thallium scandium aluminum fluoride (Tl2ScAlF8) (space group I4/mmm) | DFT (PBE) | computed band gap: 4.32 eV
vanadium aluminum carbide MAX phase, (10-10)-oriented surface, 7.5-Å-thick slab | DFT (PBEsol) | computed band gap: 0.00 eV; vs experiment: bulk V2AlC (MAX phase, P63/mmc): band gap 0 eV (a metal, no gap)
rutile GeO2 (space group P42/mnm) | HSE06 hybrid DFT | computed band gap: 3.03 eV; vs experiment: band gap 4.6 eV (rutile, single crystal, spectroscopic ellipsometry)
BiSSbTe2 (space group R3m), two-dimensional structure, 1 monolayer | PBE+D3(BJ) | computed band gap: 0.90 eV
antifluorite dipotassium oxide, (110)-oriented surface, 11.2-Å-thick slab | PBE+D3(BJ) | computed band gap: 1.12 eV
hexagonal La2O3 (space group P-3m1), (0001) surface, 12.1 Å film | DFT (PBEsol) | computed band gap: 4.00 eV; vs experiment: bulk La2O3 (P-3m1): band gap 6.0 eV
As3Ga3In2P2 (space group Cm) | LAK | computed band gap: 1.37 eV
In (indium), (001)-oriented film, thickness ≈ 14 Å | DFT (PBE) | computed band gap: 0.00 eV
Cs2PbGeI6 (space group Fm-3m) | PBE+D3(BJ) | computed band gap: 0.80 eV
scandium aluminum nitride (ScAlN2) (space group P3m1) | DFT-LDA | computed band gap: 3.21 eV
TaWMo intermetallic (space group Fmm2), (100)-oriented surface, 6.4-Å-thick slab | r2SCAN meta-GGA | computed band gap: 0.00 eV
BiBrCdO2 (space group P21/m) | r2SCAN meta-GGA | computed band gap: 3.06 eV; vs experiment: BiBrCdO2 (alloy, I4/mmm): band gap 2.76 eV (nanostructure, diffuse reflectance)